DFT results

crystal & space group & case & lab value & theory & calculated band-gap energy [eV] \\
\hline
B2 MgRh & - & (110)-oriented surface, 13.1 Å thick film & - & revPBE & 0.00 \\
trigonal ordered Cd$_{0.5}$Zn$_{0.5}$Se & P3m1 & (11$\bar{2}$0)-oriented surface, 4.1 Å thick film & bulk Cd0.5Zn0.5Se (alloy, F-43m): band gap 2.1 eV (experimental value quoted from Adachi's 2009 compilation) & GLLB-SC & 4.18 \\
rhombohedral BST50 (BaSrTi$_{2}$O$_{6}$) & R3m & - & Ba0.5Sr0.5TiO3 (alloy, Pm-3m): optical gap 3.2 eV (film, spin-coated at 8000 rpm on Si, annealed at 850 C, Tauc plot from reflectance) & PBE+U & 2.44 \\
tetragonal PtCoAl & I4mm & (100)-oriented surface, 5.5 Å thick film & - & LDA & 0.00 \\